According to r²SCAN, Heusler Pd2MnSb in Fm-3m has an average volume per atom of 16.7 Å³ per atom. In the lab, it shows a volume of 16.57 Å³/atom (diffraction).
At the r2SCAN+rVV10 level, Sc10Sn3Sb3 in P-62m shows an average volume per atom of 22.9 Å³ per atom.